Calculated properties

We ran MACE-MPA-0 (machine-learned potential) on rhombohedral Ta<sub>4</sub>WC<sub>5</sub> [R-3m] (+1.5% biaxial strain in the (0001) plane) and found that its strain energy E<sub>s</sub> is 9.031 meV per atom and its direction-averaged in-plane stress σ<sub>ip</sub> (positive for tension) is 8.572 GPa. When Si (P63/mmc) is measured, the highest zone-centre phonon is 516 cm⁻¹ (4-layer polytype, powder, Raman at room temperature). When lonsdaleite Si is calculated with rSCAN (remark: without LO-TO splitting), the highest Γ-point phonon frequency is 514 1/cm. When ZrMg3 [Pm-3m] is calculated with LDA, the volume per atom is 21 Å³/atom. When In2GeSiO7 [Cm] is calculated with SevenNet-l3i5 (machine-learned potential), the lowest zone-centre optic mode frequency (negative when imaginary) is 96.14 1/cm.